At the r2SCAN+U level, SrBi₃Fe₃TiO₁₂ (R3) shows a volume of 12.4 Å³ per atom. According to DD-RSH-CAM with spin-orbit coupling, Y2ZrO5 (Pnma) has a calculated excess of the least direct gap over the band gap by DD-RSH-CAM of 0.00 eV. At the r²SCAN level, Hf5Sb3N (P63/mcm) shows a magnetic moment of 0.00 μB per atom. At the r2SCAN+rVV10 level, NdPdBi (F-43m) shows a lattice thermal conductivity along a at 300 K by the Boltzmann equation in r2SCAN of 5.25 W/(m K), a lattice thermal conductivity along b at 300 K by the Boltzmann equation in r2SCAN of 5.25 W/(m K), a lattice thermal conductivity along c at 300 K by the Boltzmann equation in r2SCAN of 5.25 W/(m K), a free path beyond which half of the heat is carried at 300 K by the Boltzmann equation in r2SCAN of 28.6 nm, a mean lattice thermal conductivity with one isotope of each element at 300 K by the Boltzmann equation in r2SCAN of 5.32 W/(m K) and a share of the heat-carrying phonons' scattering that is by four-phonon collisions at 300 K by the Boltzmann equation in r2SCAN of 8.5 %. At the r²SCAN level, Cu₄TiS₄ (I-42m) shows a bulk modulus of 84 GPa. According to r²SCAN, Sc₈CoCu₂(1 1 -1) surface (C2/m) has a surface energy of 1.38 J/m². At the r²SCAN level, the (107) surface of BaLa2O2 (I4/mmm) shows a work function of 2.41 eV. At the r2SCANh level, ZnBeTe₂ (I-42d) shows an electronic permittivity of 7.08, a lowest optical vibration at Γ of 72 cm⁻¹ and a highest vibration at Γ, with the longitudinal shift of 468 cm⁻¹. At the HSE level, silicon monotelluride (R-3m) shows a calculated band gap of 0.00 eV. Experiment gives SiTe (amorphous) an optical gap of 1.24 eV (mobility edge to mobility edge transition, pump-probe reflectivity). At the r2SCAN with independent particles and HSE06's gap, at long wavelengths level, ScInN2 (Pna21) shows a long-wave birefringence by independent particles of 0.035 and a long-wave refractive index by independent particles of 2.38. At the DD-RSH-CAM with spin-orbit coupling level, barium triselenide (P-42₁m) shows a calculated excess of the least direct gap over the band gap by DD-RSH-CAM of 0.08 eV. According to r²SCAN, naquite (iron monosilicide) (remark: the magnetic order is undecided) has a largest atomic moment of 1.50 μB, a magnetisation of 0.00 T, a size of the spin polarisation at Fermi level of 0.00 % and a lead of parallel spins over the best other order of -3 meV per magnetic atom. In experiments on FeSi (phase not stated), the saturation moment per atom is 0.1 μB (5 K, disordered alloy, per Fe atom, magnetisation measurements). At the G0W0 with spin-orbit coupling level, BaIn₂P₂ (P2₁/m) shows a calculated band gap of 1.02 eV. At the r²SCAN level, Nb₃WTe₂S₆ (Imm2) shows a ratio of the second-greatest to the greatest of the three principal plasma energies of 0.79, a share of sunlight that a flat surface absorbs of 66 %, a transmittance of daylight through a film 10 nm thick of 44 %, a plasmonic quality −ε1/ε2 at 633 nm of 0.00, a reflectance at 633 nm of 33 % and a contrast of the reflectance between polarisations at 633 nm of 10 points. At the r2SCAN+rVV10 level, Cu3HgI3 (C2/m) shows a shear modulus of 7 GPa and a Young's modulus of 17 GPa. According to r²SCAN, hollandite-type KAlTi₃O₈(0 0 1) surface (Cm) has a surface energy of 0.94 J/m². At the HSE level, zinc-blende GeSi (F-43m) shows a calculated band gap of 1.08 eV. Experiment gives Si0.5Ge0.5 (alloy, amorphous) an optical gap of 1.43 eV (film, hydrogenated a-Si,Ge:H, about 50 at.% Ge, magnetron sputtered, Tauc plot). At the r²SCAN level, FeCo₇ (Fm-3m) shows a bulk modulus of 205 GPa. According to r2SCAN+rVV10, with independent particles, InAs₄Te₇ (P-3m1) has a film's extinction coefficient k at 248 nm of 1.91 and a film's refractive index n at 248 nm of 0.65. At the r2SCAN+U+rVV10 level, the (201) surface of CaCu3Fe2Sb2O12 (Pn-3) (remark: may be polar) shows a surface energy of 1.81 J/m². At the a learned potential, Reuss's bound at 300 K, on a structure that the potential relaxed and DFT didn't level, Ba₂La₂ZnW₂O₁₂ (R-3) shows a Reuss bulk modulus at 300 K by a learned potential of 112.3 GPa. At the r²SCAN level, the (101) surface of HfZrO (Pmn21) shows a surface energy of 1.92 J/m². At the linear response in r2SCAN level, HoRuSi₂ (P2₁/m) shows an electron-phonon coupling λ of 0.45. At the r²SCAN level, Sc₃Co₄P₄ (Immm) shows a largest atomic moment of 0.54 μB, a magnetisation of 0.00 T, a size of the spin polarisation at Fermi level of 0.00 % and a lead of parallel spins over the best other order of -8 meV per magnetic atom. According to r²SCAN, Fe₁₃Ga₃ (Amm2) has a magnetic moment of 2.11 μB per atom. At the r2SCANh level, ZnAl2GeN4 (Pmn21) shows a calculated band gap of 4.37 eV. According to r2SCAN+rVV10, rhombohedral graphite (carbon) (R-3m) has a density of 2.28 g/cm³, an energy above competing phases of 0 meV/atom, a cohesive energy of 7.71 eV/atom and a states at Fermi level of 0.00 per eV per atom. In experiments on C (diamond, Fd-3m), the cohesive energy is 711 kJ/mol (0 K). In experiments on C (lonsdaleite (hexagonal diamond), P63/mmc), the density is 3.51 g/cm³ (calculated density). According to r²SCAN, Ba₆Ni₂₅S₂₇ (Pm-3m) has a volume of 17.4 Å³ per atom. Measurements on Ba6Ni25S27 (Pm-3m) find a volume of 17.54 Å³/atom (diffraction). At the r²SCAN level, HgBeSi₂N₄(1 0 0) surface (I-4) shows a surface energy of 1.57 J/m². At the r²SCAN level, YMn₂Pd₉ (P4/mmm) shows a calculated band gap of 0.00 eV. At the r2SCAN, Reuss's bound at 300 K level, ZrGeSi (Cmcm) shows a Reuss bulk modulus at 300 K by r2SCAN of 117.6 GPa. At the r2SCAN+rVV10 level, La₂GeTe₄ (I-42d) shows a formation energy of -1.24 eV per atom.